We ran DFT-PBE on cubic TmYAg2 (Fm-3m) (-0.75% biaxial strain in the (111) plane) and found that its cell volume per atom is 24.0 A^3/atom. When tetragonal ZrNbC2 (P4/mmm) is calculated with PBE+rVV10L, the cell volume per atom is 12.1 A^3/atom. We ran r2SCAN+rVV10 on Al2B4N5P (Cm) (at 0.5 GPa) and found that its cell volume per atom is 11.8 A^3/atom. We ran DFT (LDA) on Cs3K2Cl5 (P4/mmm) and found that its cell volume per atom is 28.6 A^3/atom. When 4H-SiC (+3% biaxial strain in the (0001) plane) is calculated with revPBE, the cell volume per atom is 11.3 A^3/atom. As measured, unstrained SiC (R3m) has a volume of 10.36 Å³/atom (diffraction). When tetragonal MgNb2O6 (P4_2/mnm) (-1% biaxial strain in the (001) plane) is calculated with DFT-PBEsol, the cell volume per atom is 11.2 A^3/atom. In experiments on unstrained MgNb2O6 (Pbcn), the volume is 11.31 Å³/atom (diffraction). We ran MACE-MPA-0 (machine-learned potential) on orthorhombic W5Mo2 (Fmmm) (+2.4% uniaxial strain along [010]) and found that its cell volume per atom is 16.1 A^3/atom. When tetragonal BaPd2Sb2 (P4/mmm) (-2% biaxial strain in the (001) plane) is calculated with CHGNet 0.3.0 (machine-learned potential), the cell volume per atom is 26.1 A^3/atom. We ran DFT-PBE on tetragonal Fe2Co2N (P4/mmm) (-1.6% biaxial strain in the (001) plane) and found that its cell volume per atom is 10.3 A^3/atom. When monoclinic Ga2AlP2Sb (Cm) is calculated with PET-MAD-S 1.6 (machine-learned potential), the cell volume per atom is 22.9 A^3/atom. We ran AM05 on rhombohedral ordered KCl0.5Br0.5 (R-3m) (+1% biaxial strain in the (0001) plane) and found that its cell volume per atom is 34.7 A^3/atom. We ran MACE-MPA-0 (machine-learned potential) on MnAl2O4 spinel (Fd-3m) and found that its cell volume per atom is 10.2 A^3/atom. When trigonal Cu2CdSnO4 (P-3m1) (-0.8% biaxial strain in the (11-20) plane) is calculated with MACE-MPA-0 (machine-learned potential), the cell volume per atom is 14.9 A^3/atom. We ran DFT (r2SCAN) on cubic Cs3Sb (Fm-3m) (at 2 GPa) and found that its cell volume per atom is 43.2 A^3/atom. We ran DFT-PBEsol on tetragonal V2Ir3Cu3 (P-4m2) (at 20 GPa) and found that its cell volume per atom is 12.0 A^3/atom. We ran PBE+D3(BJ) on trigonal NbWMo2S8 (P3m1) (-0.75% uniaxial strain along [1-100]) and found that its cell volume per atom is 17.5 A^3/atom. We ran PET-OMat-S (machine-learned potential) on trigonal ordered In0.5Ga0.25Al0.25Sb (P3m1) and found that its cell volume per atom is 33.3 A^3/atom. We ran DFT-PBEsol on cubic Ti2Si (Fd-3m) and found that its cell volume per atom is 16.8 A^3/atom. When rock-salt SnSe (Fm-3m) is calculated with optB88-vdW, the cell volume per atom is 28.8 A^3/atom. Experimentally, it has a volume of 27.27 Å³/atom (diffraction). When trigonal InAl2As3 (P3m1) (-1% biaxial strain in the (0001) plane) is calculated with revPBE+D3(BJ), the cell volume per atom is 24.2 A^3/atom. We ran DFT (r2SCAN) on tetragonal SnPb5Ge6 (P-4m2) and found that its cell volume per atom is 31.6 A^3/atom. We ran DFT (LDA) on AuAgSn2 (P-3m1) and found that its cell volume per atom is 21.9 A^3/atom. When hexagonal TaN (P-62m) (+3% biaxial strain in the (0001) plane) is calculated with PET-OMAD-S (machine-learned potential), the cell volume per atom is 11.8 A^3/atom. In the lab, unstrained TaN (P-62m) shows a volume of 11.34 Å³/atom (diffraction). We ran Buckingham (force field) on anatase TiO2 (I4_1/amd) (-0.75% biaxial strain in the (001) plane) and found that its cell volume per atom is 11.3 A^3/atom. In the lab, unstrained TiO2 (I41/amd) shows a volume of 11.36 Å³/atom (diffraction). When trigonal YScO3 (P3m1) is calculated with MACE-MPA-0+D3(BJ) (machine-learned potential), the cell volume per atom is 12.4 A^3/atom. When trigonal ordered In0.25Ga0.75Sb (P3m1) (+3% biaxial strain in the (0001) plane) is calculated with DFT-PBE, the cell volume per atom is 33.4 A^3/atom. We ran PET-OMat-S (machine-learned potential) on Co7Pd3 (P3m1) (-0.5% uniaxial strain along [1-100]) and found that its cell volume per atom is 12.4 A^3/atom. We ran DFT-PBE on TiSi2O6 (C222) (-1% biaxial strain in the (001) plane) and found that its cell volume per atom is 15.9 A^3/atom. When cubic Tl3SbCl6 (Fm-3m) (at 6 GPa) is calculated with PET-OMat-S (machine-learned potential), the cell volume per atom is 29.6 A^3/atom. We ran DFT-PBE on hexagonal CaHBr (P6_3/mmc) and found that its cell volume per atom is 19.5 A^3/atom. In the lab, CaHBr (P4/nmm) shows a volume of 19.62 Å³/atom (diffraction). We ran rVV10 on orthorhombic FeSb2 (Pnnm) (started as Pnn2) and found that its cell volume per atom is 20.8 A^3/atom. In experiments on it, the volume is 20.32 Å³/atom (diffraction). We ran DFT (r2SCAN) on ZrP (Fm-3m) (at 2.5 GPa) and found that its cell volume per atom is 18.2 A^3/atom. Experimentally, ZrP (Fm-3m) at ambient pressure has a volume of 18.30 Å³/atom (diffraction).